DFT results

Q: What does DFT-PBEsol give for tetragonal SrRuO3 (I4/mcm) (-1% strain applied along the [001] axis)?
A: The volume is 11.8 A^3/atom.
Experimentally, unstrained SrRuO3 (Pnma) has a volume of 12.08 Å³/atom (diffraction).

Task: estimate the PET-OMat-S+D3(BJ) (machine-learned potential) result for tetragonal AgZn2GaSe4 (I-42m) (-1.2% strain applied along the [110] axis).
Answer: volume 23.6 A^3/atom

Task: estimate the DFT-r2SCAN result for orthorhombic NbMo (Cmmm).
Answer: volume 16.7 A^3/atom

Q: What does DFT-HSE06 give for cubic Ti3Sn (Pm-3m)?
A: The volume is 17.8 A^3/atom.

Task: estimate the HISS result for monoclinic NbWGe2Si2 (C2/m).
Answer: volume 14.5 A^3/atom

Task: estimate the PET-OMat-S+D3(BJ) (machine-learned potential) result for orthorhombic CuSi2P3 (Imm2).
Answer: volume 17.5 A^3/atom

Q: What does PET-OMat-S+D3(BJ) (machine-learned potential) give for trigonal Ga5AlN2P4 (P3m1) (+1.6% isotropic strain within the (11-20) plane)?
A: The volume is 17.6 A^3/atom.

Q: What does EAM (force field) give for W2CuAl5 (P4/mmm)?
A: The volume is 16.2 A^3/atom.

Q: What does PET-OMAD-S (machine-learned potential) give for GaAl3N4 (Amm2) (-1.5% biaxial strain in the (001) plane)?
A: The volume is 10.6 A^3/atom.

Q: What does PET-MAD-S 1.6 (machine-learned potential) give for AgLi2LaP2 (P-3m1) (+1.5% uniaxial strain along [0001])?
A: The volume is 18.3 A^3/atom.

Task: estimate the vdW-DF-C09 result for AsF4 (P1).
Answer: volume 12.5 A^3/atom

Q: What does DFT-PBEsol give for orthorhombic MgCuPdAu (Pmmm)?
A: The volume is 14.7 A^3/atom.

Task: estimate the DFT-HSE06 result for orthorhombic Sr2AgZn (Amm2).
Answer: volume 32.8 A^3/atom

Task: estimate the HSE12s result for Y3Au2Ga (P4/mmm).
Answer: volume 23.3 A^3/atom

Q: What does DFT-PBEsol give for orthorhombic Sn3Si6C (Imm2) (under an applied pressure of 2 GPa)?
A: The volume is 21.0 A^3/atom.

Q: What does r²SCAN+SOC give for TiNbIn (I4mm)?
A: The volume is 18.8 A^3/atom.

Task: estimate the PET-OMAD-S (machine-learned potential) result for rhombohedral Sc2InGaN4 (R3m) (+1.6% strain applied along the [0001] axis).
Answer: volume 11.2 A^3/atom

Task: estimate the DFT-r2SCAN result for Ti3Ir2Si3 (P-62m).
Answer: volume 15.2 A^3/atom

Q: What does vdW-DF2 give for trigonal LiI (P-3m1)?
A: The volume is 34.6 A^3/atom.
Experiment gives LiI (Fm-3m) a volume of 27.00 Å³/atom (diffraction).

Task: estimate the DFT-PBEsol result for rhombohedral BaTiO3 (+3% isotropic strain within the (10-10) plane).
Answer: volume 13.3 A^3/atom
When unstrained BaTiO3 (R3m) is measured, the volume is 12.84 Å³/atom (diffraction).

Task: estimate the MS0 result for tetragonal RuRh2Pt (I-4m2).
Answer: volume 13.8 A^3/atom

Task: estimate the DFT (LDA) result for BaPAs (P21/m) (remark: doubtful: it relaxed to a cell whose proportions differ from the given one's by over 8%).
Answer: volume 25.8 A^3/atom

Task: estimate the DFT-HSE06 result for rhombohedral TlAlPAs (R3m).
Answer: volume 25.0 A^3/atom

Q: What does DFT-HSE06 give for monoclinic In2C3N6 (C2/m) (-1.5% strain applied along the [100] axis)?
A: The volume is 11.6 A^3/atom.